Calculated properties

CrB-type PtZr by GGA-PBE -> volume 19.4 Å³/atom; vs experiment: PtZr (Pm-3m): volume 18.13 Å³/atom (diffraction)
NaYbP2S6 in P-1 by GGA-PBEsol -> volume 21.8 Å³/atom
Ni<sub>3</sub>S<sub>4</sub> in Fd-3m by LDA -> volume 14.0 Å³/atom; vs experiment: volume 15.10 Å³/atom (diffraction)
Na<sub>2</sub>B<sub>8</sub>O<sub>13</sub> in P2<sub>1</sub>/c by B3LYP -> volume 11.2 Å³/atom; vs experiment: volume 10.60 Å³/atom (diffraction)
sillenite Bi<sub>12</sub>GeO<sub>20</sub> by B3LYP -> volume 17.0 Å³/atom; vs experiment: volume 15.82 Å³/atom (diffraction)
MoCeO<sub>4</sub>Cl in Pc by r2SCAN+rVV10 -> volume 15.5 Å³/atom; vs experiment: volume 15.71 Å³/atom (297 K, diffraction)
V<sub>6</sub>BaO<sub>11</sub> in P6<sub>3</sub>/mmc by r2SCAN+rVV10 -> volume 10.6 Å³/atom
BiCdO2Cl in P21/m by GGA-PBEsol -> volume 18.8 Å³/atom; vs experiment: volume 18.65 Å³/atom (293 K, diffraction)
2H-SnS<sub>2</sub> in P-3m1 by PBE0 -> volume 26.4 Å³/atom
Pd2ZrIn in Fm-3m by r²SCAN -> volume 17.8 Å³/atom
NaAl11O17 in P63/mmc by BLYP -> volume 11.1 Å³/atom; vs experiment: volume 10.53 Å³/atom (diffraction)
RhAs3 in Im-3 by LAK -> volume 20.1 Å³/atom; vs experiment: volume 18.86 Å³/atom (diffraction)